First-principles data

Task: estimate the rigid-ion Morse (force field) result for GeSiO4 [I-4] (+0.75% biaxial strain in the (001) plane) (remark: doubtful).
Answer: elastic strain energy 0.716 meV per atom and average in-plane stress (σxx + σyy)/2 (tensile > 0) 0.794 GPa

Q: What does r2SCAN give for Mn2Fe2N [Cmmm]?
A: The mean density of states in a window of roughly ±0.2 eV centred on EF is 0.557 states/eV per atom, the spin polarization around the Fermi energy is -23.23 % and the maximum site-projected spin moment is 2.762 μ_B.

Experimentally, unstrained NiFe (P4/mmm) has a volume of 11.49 Å³/atom (diffraction).
Task: estimate the PET-OMat-S (machine-learned potential) result for tetrataenite (NiFe) (+1.5% axial strain in the [001] direction).
Answer: atomic volume 11.2 Å³ per atom

Q: What does PET-MAD-S 1.6 (machine-learned potential) give for rhombohedral ordered AlP0.6As0.4 [R3m]?
A: The formation energy is -0.68 eV atom⁻¹.

Q: What does PBEsol give for cubic Fe4Co3Pd [Im-3m]?
A: The mean density of states in a window of roughly ±0.4 eV centred on EF is 0.936 states/eV per atom, the spin polarization around the Fermi energy is -64.95 % and the maximum site-projected spin moment is 2.832 μ_B.

Task: estimate the PET-OMAD-S (machine-learned potential) result for rhombohedral ordered Sn0.25Si0.75 [R3m] ((0001)-plane biaxial strain: -0.75%).
Answer: elastic strain energy 1.149 meV per atom and average in-plane stress (σxx + σyy)/2 (tensile > 0) -1.088 GPa

Q: What does PBEsol give for cubic K2LiSbCl6 [Fm-3m]?
A: The atomic volume is 26.7 Å³ per atom.

When WS2 (single layer, P63/mmc) is measured, the hole mass is 0.39 m_e (monolayer, film, 300 K, parabolic fit of ARPES bands).
Task: estimate the LDA (VWN) result for tungstenite (WS2) [P63/mmc].
Answer: hole effective mass (harmonic mean over directions) 0.675 m_0

Q: What does PBEsol give for monoclinic PbSe2O5 [P21/c] (-1.5% axial strain in the [010] direction)?
A: The hole effective mass (harmonic mean over directions) is 1.470 m_0, the elastic strain energy is 1.014 meV per atom and the uniaxial stress σ (positive in tension) is -1.165 GPa.

Task: estimate the PBEsol result for cubic Tl2KVF6 [Fm-3m].
Answer: volumetric mass density 5.941 g/cc, mean nearest-neighbour distance 2.228 Å, lattice constant a 8.816 Å and average Tl-site bond length (12 nearest neighbors) 3.128 Å

Task: estimate the GLLB-SC result for ScPbPCl2 [P-6m2].
Answer: electron band mass 1.97 m_0

Q: What does rSCAN give for cubic CdZnGa4O8 [F-43m] (remark: doubtful: it includes the strain energy of another functional's geometry)?
A: The formation energy is -1.94 eV atom⁻¹.

Task: estimate the PBE result for tetragonal PtCuAl [I4mm] (P = 9 GPa).
Answer: calculated band gap Eg 0.00 eV

Task: estimate the PBE result for trigonal ordered Mg0.5Zn0.5O [P3m1].
Answer: lattice constant a 3.298 Å, c-axis lattice parameter 10.44 Å, volumetric mass density 4.112 g/cc, mean nearest-neighbour distance 1.996 Å, minimum first-shell coordination distance d_min of Zn 2.002 Å and largest Zn–ligand distance in the first coordination shell 2.020 Å

Task: estimate the AM05 result for RhCuAl2 [Fm-3m].
Answer: mean density of states in a window of roughly ±0.2 eV centred on EF 0.351 states/eV per atom and mean Fermi speed 8.486 10⁵ m/s

Task: estimate the CHGNet 0.3.0+D3(BJ) (machine-learned potential) result for monoclinic HfZrS2TeSe [Pm] ((001)-plane biaxial strain: -2.4%).
Answer: elastic strain energy 3.891 meV per atom and average in-plane stress (σxx + σyy)/2 (tensile > 0) -1.047 GPa